[AMSET without the carriers' screening of phonons (r2SCAN's bands fitted to HSE06's, with spin-orbit coupling)] CsZn4P3 (space group P4/mmm, #123): mobility of electrons at 900 K by AMSET = 23 cm²/(V s), peak power factor with electrons at 900 K by AMSET = 5.6 μW/(cm K²), Seebeck coefficient with 10¹⁹ electrons per cm³ at 900 K by AMSET = -316 μV/K, peak figure of merit with electrons at 900 K for an assumed lattice = 0.41, mobility of electrons at 900 K by AMSET along the second-best axis = 34 cm²/(V s), rate at which polar phonons scatter electrons in the pure crystal at 900 K = 245.0 per ps
[DFT (r2SCAN)] NpNiRu (space group Imma, #74) (remark: the magnetic order is undecided): largest atomic moment = 3.23 μB, magnetisation = 0.00 T, size of the spin polarisation at Fermi level = 0.00 %, lead of parallel spins over the best other order = -1 meV per magnetic atom
[DFT (r2SCAN)] PtTe (space group P42/mmc, #131) (remark: without scattering by electrons): lattice thermal conductivity along a at 300 K by the Boltzmann equation in r2SCAN = 20.81 W/(m K), lattice thermal conductivity along b at 300 K by the Boltzmann equation in r2SCAN = 20.81 W/(m K), lattice thermal conductivity along c at 300 K by the Boltzmann equation in r2SCAN = 15.25 W/(m K), mean lattice thermal conductivity with one isotope of each element at 300 K by the Boltzmann equation in r2SCAN = 19.20 W/(m K), lattice thermal conductivity in its best direction at 300 K by the Boltzmann equation in r2SCAN = 20.81 W/(m K)
[phonons alone in r2SCAN, at 300 K] NdCoGa5 (space group P4/mmm, #123): mean free path of electrons at 300 K in r2SCAN, with any correction for spin-orbit coupling = 10.7 nm, phonon-limited resistivity at 300 K = 16.72 μΩ cm
[r2SCAN+rVV10] Tl2CdSiTe4 (space group I-42m, #121): net moment = 0.00 μB per atom
[Boltzmann equation in r2SCAN+rVV10] antimony(III) selenide (space group P21/c, #14): share of the lattice thermal conductivity that is tunnelling between modes at 300 K by the Boltzmann equation in r2SCAN = 8.29 %, ratio of the lattice thermal conductivity in r2SCAN with dispersion forces at 300 K in the best direction to that in the worst = 2.92, lattice thermal conductivity in its worst direction at 300 K by the Boltzmann equation in r2SCAN = 0.60 W/(m K), mean width of the phonons, as a share of their frequency, in r2SCAN with dispersion forces at 300 K = 1.9 %, mean lattice thermal conductivity at 300 K by the Boltzmann equation in r2SCAN = 1.21 W/(m K) [measured: Sb2Se3 (Pnma): thermal conductivity 1 W/(m K) (300 K)]
[DFT (r2SCAN)] Ho2S (111) (space group Pnma, #62): surface energy = 0.99 J/m²
[DFT (r2SCAN)] orthorhombic magnesium silicon nitride (space group Pna21, #33): density = 3.15 g/cm³, energy above competing phases = -215 meV/atom, cohesive energy = 5.36 eV/atom [measured: density 3140 kg/m³ (ceramic, 300 K)]
[DFT (r2SCAN)] aluminium monosulfide (space group R3m, #160): hydrostatic piezoelectric coefficient = 0.4 pC/N, least principal strain coefficient in a field along the polar axis = 0.0 pC/N, largest piezoelectric shear coefficient = 2.3 pC/N, largest coupling of a shear thickness vibration = 0.2 %
[G0W0@r2SCAN] Mg3TcN4 (space group Pmn21, #31): lifetime of electrons at 2 eV by G0W0 = 1.2 fs, inelastic mean free path of electrons at 2 eV by G0W0 = 0.207 nm, inelastic mean free path of electrons at 5 eV by G0W0 = 0.5 nm
[DFT (r2SCAN)] Zr3P (101) (space group P42/n, #86): work function = 3.46 eV
[DFT (r2SCAN)] LuCuAs2 (space group P4/nmm): plasma energy in r2SCAN = 5.44 eV, resistivity at 300 K of a square wire 8 nm wide in r2SCAN = 34.2 μΩ cm, phonon-limited resistivity at 77 K by Ziman's formula in r2SCAN = 4.12 μΩ cm, Drude lifetime of the electrons at 300 K in r2SCAN = 7.3 fs, rise of the phonon-limited resistivity with temperature at 300 K = 0.351 % per K, ratio of the highest to the lowest resistivity by direction in r2SCAN = 12.63
[DFT (r2SCAN)] LiCaNi2Ge2 (01-12) (space group P-3m1, #164), spin-unpolarized: work function = 4.03 eV
[DFT (r2SCAN)] Sc5Ti3N8 (space group R-3m, #166), anion: N: energy of hydrolysis to NH3 = -1.50 eV per H₂O
[hybrid DFT (HSE06)] bismuth orthotantalate (space group Pnna, #52): calculated least direct gap = 4.49 eV, calculated band gap with spin-orbit coupling = 4.18 eV [measured: BiTaO4 (P-1): band gap 2.77 eV (powder, UV-visible diffuse reflectance); BiTaO4 (phase not stated): band gap 2.6 eV]
[DFT (r2SCAN)] KNaMg2Si4O10F2 (space group C2/m): static permittivity = 6.2
[hybrid DFT (HSE06)] neodymium oxyselenide (space group P-3m1, #164): lattice thermal conductivity along a at 300 K by the Boltzmann equation in HSE06 = 14.01 W/(m K), lattice thermal conductivity along b at 300 K by the Boltzmann equation in HSE06 = 14.01 W/(m K), lattice thermal conductivity along c at 300 K by the Boltzmann equation in HSE06 = 9.29 W/(m K), free path beyond which half of the heat is carried at 300 K by the Boltzmann equation in HSE06 = 44.4 nm, mean lattice thermal conductivity with one isotope of each element at 300 K by the Boltzmann equation in HSE06 = 13.22 W/(m K), share of the heat-carrying phonons' scattering that is by four-phonon collisions in HSE06 at 300 K = 5 %
[DFT (r2SCAN)] CaCuIn5 (space group P4/mmm, #123): volume = 23.6 Å³ per atom
[DFT (r2SCAN)] DyIr2Si2 (space group P4/nmm, #129): bulk modulus = 196 GPa
[r2SCAN+rVV10] LiHf3Se6 (space group P-3m1, #164): spin polarisation of the current, negative for the minority spin = 0.00 %, root-mean-square Fermi velocity = 5.15 10⁵ m/s, lowest plasma frequency of any direction = 0.31 eV, resistivity times mean free path = 35.5 10⁻¹⁶ Ω m², resistivity times mean free path, along the best axis = 23.7 10⁻¹⁶ Ω m², plasma frequency along a = 3.30 eV
[DFT (r2SCAN)] ZrTa2C3 (space group P-3m1), (10-12) surface: work function = 3.36 eV
[DFT-PBEsol] Sr2Cu2ZnO2S2 (space group I4/mmm, #139): shear modulus = 49 GPa, Young's modulus = 124 GPa
[hybrid DFT (HSE06)] BaSnS2 (space group P21/c): least vertical distance from the electrons' band to the next, near its edge, in HSE06, up to 5 eV = 0.38 eV
[r2SCANh, of the electrons alone, at long wavelengths] Sc4As2O9 (space group P1, #1): birefringence = 0.105, refractive index = 1.934